C5H2AgN5 (Pna21): theory against experiment

Volume. Measurements give 11.44 Å³/atom (293 K, diffraction). Calculations give 10.93 Å³/atom with r2SCAN+rVV10.